First-principles data

| compound | space group | case | functional | result | measured |
|---|---|---|---|---|---|
| Lu3YN4 | P4/mmm, No. 123 | - | r²SCAN | incompressibility 181 GPa | - |
| PdCdH | P4/mmm, No. 123 | - | r²SCAN | formation energy -0.17 eV per atom | - |
| Li2LuAsS | P3m1, No. 156 | - | r²SCAN | calculated minimum direct band gap 2.41 eV | - |
| matlockite-type strontium bromide fluoride | P4/nmm, No. 129 | - | GGA-PBE | D_calc 4.54 g/cm^3; energy relative to competing phases -26 meV/atom; E_coh per atom 4.45 eV per atom | - |
| YMnBe | P63/mmc | - | r²SCAN | magnetic moment 1.29 μB per atom | - |
| Rb3NaBe4As4 | Cm | - | r2SCAN+rVV10 | V/N 25.2 A^3/atom | - |
| NaSrBi | F-43m | - | r2SCAN+rVV10 | magnetic moment 0.00 μB per atom | - |
| NbMoO2F4 | P-1, No. 2 | - | r2SCAN+U | calculated band gap Eg 2.46 eV | - |
| Mn2FeWO6 | P1, No. 1 | - | DFT (HSE06) | HSE06 starting-point band gap for G0W0 2.14 eV | - |
| ordered Mg0.5Zn0.5Te | I-42d, No. 122 | - | r2SCAN+rVV10 | magnetic moment 0.00 μB per atom | - |
| AlHSe | I212121, No. 24 | - | r2SCAN+rVV10 | formation energy -0.45 eV per atom | - |
| VRu3 | P63/mmc, No. 194 | - | r²SCAN | shear modulus 110 GPa; elastic modulus 294 GPa | - |
| RbLiAl2Se4 | Cc, No. 9 | - | PBE0 | formation energy -1.24 eV per atom | - |
| Ca2CrSbO6 | P21/c | - | r2SCAN+U | largest local moment 2.44 Bohr magnetons; magnetization 0.30 T; min(E_non-FM) − EFM 3 meV per magnetic atom | ordered moment = 2.6 μB (for Cr, low-temperature neutron powder diffraction), saturation moment per atom = 0.236 μB (powder, 5 K, magnetometry) |
| Mg5Au5Sn7 | P3m1 | - | r²SCAN | magnetic moment 0.00 μB per atom | - |
| Tc2Al3 | P-3m1, No. 164 | - | r²SCAN | magnetic moment 0.00 μB per atom | - |
| InZrS2 | P63/mmc | - | r²SCAN | V/N 23.7 A^3/atom | - |
| KGaSiO4 | P63, No. 173 | - | GGA-PBE | D_calc 3.09 g/cm^3; energy relative to competing phases -61 meV/atom; E_coh per atom 5.26 eV per atom | - |
| CsAu3Se2 | P-3m1, No. 164 | - | GGA-PBE | D_calc 7.06 g/cm^3; energy relative to competing phases -39 meV/atom; E_coh per atom 3.01 eV per atom | - |
| Cu4TiO4 | Immm, No. 71 | - | HSE | magnetic moment 0.00 μB per atom | - |
| Li2Mn3Fe2O10 | Cm, No. 8 | element: Fe | PBEsol+U+V (U and V by linear response) | maximum local magnetic moment (PBEsol+U+V) 3.74 Bohr magnetons | - |
| RbCrS2 | R-3m, No. 166 | start: HSE06 | derived from spin-polarised G0W0@HSE06 | G0W0 correction to the HSE06 band gap 0.79 eV | - |
| Na2PtH4 | I4/mmm, No. 139 | - | r²SCAN | formation energy -0.44 eV per atom | - |
| zinc polonide (ZnPo) | F-43m, No. 216 | - | r²SCAN | V/N 31.6 A^3/atom | volume = 31.39 Å³/atom (diffraction) |